Computed values

HSE06 predicts that hafnium substituting for titanium in tetragonal Ti2Si3C5 (I-4m2) (1/10 substitution) (remark: doubtful: the cell isn't fully relaxed) has a calculated widest gap near the Fermi level of 1.015 eV and a calculated gap between filled and empty levels of 1.015 eV.

LDA predicts that silicon substituting for nitrogen (6-fold site) in tetragonal HfBaN2 (P4/nmm) (1/16 substitution) (remark: doubtful: the moment doesn't fit the electron count, so bands are partly filled on this k-mesh) has a calculated widest gap near the Fermi level of 0.204 eV and a calculated gap between filled and empty levels of 0.000 eV. Experimentally, undoped HfBaN2 (P4/nmm) has a band gap of 2.17 eV (polycrystal, optical absorption edge).

r2SCANh predicts that the neutral lithium interstitial in hexagonal LaH3O3 (P63/m) (28-site supercell) has a calculated widest gap near the Fermi level of 3.642 eV, a calculated gap between filled and empty levels of 1.081 eV, a net spin moment of the cell of 1 μB and a largest spin moment on one atom of 0.027 μB.

r2SCAN+rVV10 gives chlorine substituting for sulfur (next to 3 Mg and 1 Zn) in hexagonal Zn2MgS3 (P63mc) (doped with 4.17% chlorine) a calculated widest gap near the Fermi level of 2.755 eV and a calculated gap between filled and empty levels of 0.000 eV.